DFT results

At the DFT (r2SCAN) level, trigonal In2Ge (P-3m1) shows a density of 6.37 g/cm³, a cohesive energy Ec of 2.88 eV/atom and a N(EF) of 0.29 per eV per atom.
According to DFT (r2SCAN), YGaMoO6 (P21) has a density of 5.42 g/cm³, an energy above the convex hull of competing phases of 59 meV atom⁻¹ and a cohesive energy Ec of 5.91 eV/atom.
According to DFT (PBEsol), trigonal Bi3In3Na2 (P3m1) has a formation energy of -0.1 eV/atom.
According to HSE06 with spin-orbit coupling, hexagonal SnRbSb (P63mc) has a HSE06 direct–fundamental gap difference including SOC of 0.06 eV and a HSE06 band gap reduction due to spin-orbit coupling of 0.15 eV.
At the DFT (r2SCAN) level, Ca2CuTeO6 (P21/c) shows a density of 5.19 g/cm³, an energy above the convex hull of competing phases of 31 meV atom⁻¹ and a cohesive energy Ec of 4.76 eV/atom.
According to DFT (r2SCAN), trigonal Bi6ZnNa (P3m1) has a formation energy of -0.1 eV/atom.
According to DFT (r2SCAN), a (10-10) slab of hexagonal Ni9ZrHf2 (P63/mmc) (treated as non-magnetic) has a specific surface energy of 2.4 J/m2.
At the DFT (r2SCAN) level, monoclinic Sn2MgBaSe6 (C2/m) shows a V/N of 31 Å³/atom.
Measurements on SnZrCo2 (Fm-3m) find a saturation moment per atom of 0.41 μB. According to DFT (PBEsol), Heusler SnZrCo2 has a max. atomic moment of 1.06 Bohr magnetons, a magnetisation μ0M of 0.39 T, an unsigned degree of spin polarisation at EF of 96 % and an E(lowest non-FM order) − E(FM) of 58 meV per magnetic atom.
According to DFT (r2SCAN), tetragonal Cr3Zr2Si5 (P4/mnc) has a max. atomic moment of 1.56 Bohr magnetons, a magnetisation μ0M of 0.00 T, an unsigned degree of spin polarisation at EF of 0.00 % and an E(lowest non-FM order) − E(FM) of -23 meV per magnetic atom.
At the DFT (r2SCAN) level, Mn3Sb8 (C2/c) shows a V/N of 26 Å³/atom.
At the DFT (r2SCAN) level, Y2Rh2Hg3Zn5 (Pm) shows a magnetization M of 0.0 μB/atom.
According to DFT (r2SCAN), RbNdTa2O6 (P1) has a formation energy of -3.0 eV/atom.
According to DFT (r2SCAN), TiFeCoSi (Fm-3m) has a formation energy of -0.6 eV/atom.
According to r2SCAN+rVV10, tetragonal Al5As4P (I-4) has a magnetization M of 0.0 μB/atom.
At the DFT (r2SCAN) level, the (110) surface of Zr3O (Imma) shows a specific surface energy of 1.9 J/m2.
At the DFT (r2SCAN) level, tetragonal AlPdAg2 (P4mm) shows a formation energy of -0.4 eV/atom.
At the r2SCAN+rVV10 level, a (01-12) slab of trigonal BiSnCdAgSr2 (P3m1) (remark: perhaps lowered by a distortion) shows a specific surface energy of 0.8 J/m2.
At the r2SCAN+rVV10 level, tetragonal Co2Nb (I4/mmm) shows a magnetization M of 0.0 μB/atom.
According to DFT (r2SCAN), orthorhombic BiCuK2 (Cmcm) has a V/N of 34 Å³/atom.
According to DFT (r2SCAN), a (010) slab of orthorhombic BiCaNaO4 (Pnma) has a specific surface energy of 1.0 J/m2.
At the DFT (r2SCAN) level, trigonal TiGe2N4 (P-3m1) (treated as non-magnetic) shows a density of 5.16 g/cm³ and a cohesive energy Ec of 5.14 eV/atom.
At the DFT (r2SCAN) level, monoclinic AgPt3Ti2 (C2/m) shows a V/N of 16 Å³/atom.
At the DFT (r2SCAN) level, Li4Ba2Fe2Al2As5P (Pmm2) shows a max. atomic moment of 2.86 Bohr magnetons, a magnetisation μ0M of 0.00 T and an E(lowest non-FM order) − E(FM) of -368.1 meV per magnetic atom.